Simulation summary

crystal & space group & system & functional & remark & result & expt. \\
\hline
C54 TiSi2 & - & +1.6% (100) biaxial strain, out-of-plane dimension fixed & HSEsol & - & calculated band gap 0.00 eV & unstrained TiSi2 (face-centred orthorhombic, Fddd): band gap 0 eV (a metal, no gap) \\
ordered YSc0.5In0.5N2 & P4/mmm, #123 & -1.5% (001) biaxial strain, out-of-plane dimension fixed & M06-2X & - & calculated lowest direct bandgap 4.424 eV & - \\
ordered MgSe0.75Te0.25 & Cm, #8 & +1% [010] uniaxial strain, lateral dimensions fixed & PBEsol+D3(BJ)-ATM & - & direction-averaged optical dielectric constant 5.027; isotropically averaged refractive index n(λ → ∞) 2.242 & - \\
Pb4Ir2Pt2C3N & Fmmm, #69 & - & HSE06 & - & V/N 19.0 Å³/atom & - \\
ScInW2O8 & P-3m1, #164 & under an applied pressure of 2 GPa & r2SCAN & - & static dielectric constant κ 14.2 & - \\
SO2 & P212121, #19 & [001], [010] shear strain component = +4.5% & HSE06+D3 & without LO-TO splitting & ω_max(Γ) 1364 cm^-1 & unstrained SO2 (Aea2): highest zone-centre phonon 1322 cm⁻¹ (infrared absorption) \\
LaRhAl5 & P4/mmm, #123 & - & PET-OMAD-S (machine-learned potential) & - & V/N 18.8 Å³/atom & - \\
In3Ga2Al2P7 & I-4m2, #119 & - & PBEsol & without LO-TO splitting & ω_max(Γ) 441 cm^-1 & - \\
cubic BaSi2 & - & +1.5% [001] uniaxial strain, lateral dimensions fixed & evGW0@r2SCAN & doubtful & calculated lowest direct bandgap 0.321 eV & BaSi2 (Pnma): smallest direct gap 1.39 eV (film, 500 nm, 295 K, direct absorption edge from photocurrent spectrum) \\
VRuPtAu & Pmmm & - & PBEsol & - & V/N 14.5 Å³/atom & - \\
Y2CuZnP2O2 & P-4m2, #115 & - & HSE06 & - & bulk modulus 89 GPa & - \\
Mg2SnSiP4 & I-4 & - & mTASK & - & effective mass of electrons 0.51 mₑ & - \\
RbNaTe & P4/nmm, #129 & - & HSE06 & - & calculated lowest direct bandgap 2.756 eV & - \\
RbMgTlF4 & I4mm, #107 & - & PBEsol & - & V/N 16.2 Å³/atom & - \\
VSi & Pnma, #62 & constrained to the TiSi lattice & LDA & - & density of states within about 0.2 eV of the Fermi energy 0.988 states/eV per atom & - \\
Ca2V2O7 & P-1, #2 & uniaxial strain ε = +1.5% along [010] & r2SCAN & - & longest V bond length in the first coordination shell 2.047 Å; mean strain normal to the load axis -0.202 % & - \\